Calculated properties

Calculations on Zn$_2$LaSrSi$_2$ (P$\bar{3}$m1, trigonal) ((0001) biaxial strain, ε = +2.25%) with SG4 yield a volume per atom of 22.9 A^3/atom.
Calculations on Ni$_7$PdPtFe$_3$ (Pmmm, orthorhombic) (under +5.4% shear between [010] and [001]) with BEEF-vdW yield a magnetic moment of 1.15 Bohr magnetons per atom.
Calculations on chromium disulfide (Fmm2, orthorhombic) with HSE06+D3(BJ) yield a calculated band-gap energy of 1.14 eV.
With TPSS, we obtain for BiSnCaBaO$_6$ (F$\bar{4}$3m, cubic) (at 3 gigapascals) a volume per atom of 14.9 A^3/atom.
With GGA-PBEsol, we obtain for AgRu$_8$ (I4/mmm, tetragonal) a volume per atom of 14.1 A^3/atom.
Calculations on CoRu$_3$NbTi$_3$ (P4mm, tetragonal) with LDA+SOC yield a magnetic moment of 0.14 Bohr magnetons per atom.
Calculations on BiCaSeS (R3m, rhombohedral) with LDA yield a volume per atom of 25.0 A^3/atom.
With r²SCAN, we obtain for PbSnPd$_5$ (P4/mmm, tetragonal) an electronic DOS in a window of about ±0.2 eV centered on the Fermi energy of 0.249 states/eV per atom.
Calculations on NiCo (P$\bar{3}$m1, trigonal) with PBEsol+DMFT yield a largest local d moment surviving at long times in the paramagnet of 0.796 μB, a largest unscreened (instantaneous) d-shell local moment of 1.624 μB and a quasiparticle mass enhancement of 2.189.
With PET-OMat-S (machine-learned potential), we obtain for 4H-silicon carbide a compression modulus of 212 GPa. When SiC (P63mc) is measured, the bulk modulus is 220 GPa (4H, 300 K, adiabatic, from measured elastic constants).
Calculations on ordered Cs$_{0.4}$Na$_{0.2}$Li$_{0.4}$Br (P$\bar{1}$, triclinic) with PET-OMat-S (machine-learned potential) yield an isotropic shear modulus μ (Hill approximation) of 3.89 GPa, a Young's modulus E in the Hill approximation of 10.04 GPa, a frequency of the highest optical mode at Γ in the computed cell of 350.8 cm^-1, an energy relative to the ordered C2/m structure of 27.33 meV/atom, a VRH Poisson's ratio of 0.290 and a longitudinal acoustic velocity (polycrystalline average) of 2.036 km s⁻¹.
Calculations on Ga$_2$In$_4$P$_5$As (P3m1, trigonal) (+4.5% [1$\bar{1}$00] uniaxial strain, lateral dimensions fixed) with GFN1-xTB (tight binding) yield a strain-induced change in total energy of 15.61 meV/atom and an axial stress under uniaxial loading (tensile positive) of 4.316 GPa.
With MS2, we obtain for Al$_5$CoIr$_4$ (P4/mmm, tetragonal) a magnetic moment of 0.06 Bohr magnetons per atom.
With HLE17, we obtain for an isolated sheet of NbSe$_2$Cl$_2$ (in-plane uniaxial ε = -2%, ⊥ shortest lattice translation) a conduction-band effective mass of 1.24 m_0.
With r²SCAN, we obtain for CeNF (R$\bar{3}$m, rhombohedral) a calculated E$_g$^dir of 1.166 eV.
With DD-r²SCANH, we obtain for CuKCs$_4$O$_2$Te (P4/mmm, tetragonal) (at the lattice parameters of Cs$_4$KCuO$_2$Se) a calculated E$_g$^dir of 3.053 eV.
With GGA-PBEsol, we obtain for NbTiCrN$_3$ (I4mm, tetragonal) (remark: not the ground state) a volume per atom of 9.5 A^3/atom.
With GGA-PBEsol, we obtain for Pd$_5$Ni$_5$Nb$_2$ (Pmmm, orthorhombic) an E$_f$ of -0.24 eV/atom.
Calculations on C$_2$H$_6$N$_4$Se$_2$ (P2$_1$/c, monoclinic) with DD-RSH-CAM yield a calculated E$_g$^dir of 3.044 eV.
Calculations on C4HN5 (P21/c) with rVV10 yield a volume per atom of 12.2 A^3/atom. When it is measured, the volume is 12.72 Å³/atom (200 K, diffraction).
With HSE06+D3(BJ), we obtain for C$_3$H$_6$S (P2$_1$/c, monoclinic) (at 1.5 gigapascals) a calculated E$_g$^dir of 2.926 eV and a hole effective mass m$_h$* harmonically averaged over directions of 2.426 m_0.
Calculations on ordered ZnSnAs$_{1.5}$P$_{0.5}$ (C2, monoclinic) with N12 (remark: doubtful: the gap is so narrow that the bands may be inverted) yield a hole effective mass m$_h$* harmonically averaged over directions of 0.068 m_0.
Calculations on ordered Cd$_{0.625}$Hg$_{0.375}$S$_{0.875}$Te$_{0.125}$ (Cm, monoclinic) with Stillinger-Weber (force field) yield a volume per atom of 25.9 A^3/atom.
Calculations on Cd5Hg3S8 (P3m1) with PET-OMat-S+D3(BJ) (machine-learned potential) (remark: without LO-TO splitting) yield an ω$_{max}$(Γ) of 293 cm^-1.
With SevenNet-0 (machine-learned potential), we obtain for ZrTaCN (R$\bar{3}$m, rhombohedral) an isotropic shear modulus μ (Hill approximation) of 98.40 GPa, a Young's modulus E in the Hill approximation of 263.5 GPa, an elastic modulus C$_{11}$ of 397.2 GPa, an elastic modulus C$_{12}$ of 199.0 GPa, an elastic modulus C$_{13}$ of 215.6 GPa and an elastic modulus C$_{33}$ of 400.0 GPa.
Calculations on BaAgBi (P63/mmc) (-1.5% biaxial strain in the (11-20) plane) with GGA-PBEsol yield a volume per atom of 31.2 A^3/atom. Experimentally, unstrained BaAgBi (P63/mmc) has a volume of 32.39 Å³/atom (diffraction).
With MVS, we obtain for TiCo$_2$Si$_2$ (I4/mmm, tetragonal) (at the lattice parameters of Co$_2$HfSi$_2$) a calculated band-gap energy of 0.00 eV.
With optB88-vdW, we obtain for CuSrF$_4$ (I4$_1$/a, tetragonal) a largest local magnetic moment (spin contribution) of 0.677 μB.
Calculations on GaAl3N2P2 (P3m1) (+1.5% biaxial strain in the (11-20) plane, other dimensions held) with HSE06 yield a calculated band-gap energy of 0.00 eV.
With PET-OMat-S (machine-learned potential), we obtain for Co$_6$Pd$_5$Mn (Cmmm, orthorhombic) an isotropic shear modulus μ (Hill approximation) of 69.17 GPa, a Young's modulus E in the Hill approximation of 171.7 GPa, a VRH Poisson's ratio of 0.241, a longitudinal acoustic velocity (polycrystalline average) of 4.514 km s⁻¹, a shear sound speed (polycrystalline) of 2.637 km s⁻¹ and an elastic Debye temperature θ$_D$ of 369.5 K.
Calculations on AgCaSb (Pnma, orthorhombic) ((001) biaxial strain, ε = +1%) with ωB97X yield a calculated E$_g$^dir of 4.734 eV and a median optical transition energy of 7.450 eV.
With r²SCAN+rVV10, we obtain for FeSeSN$_3$Cl$_2$ (P$\bar{1}$, triclinic) (remark: doubtful) a hole effective mass m$_h$* harmonically averaged over directions of 2.752 m_0.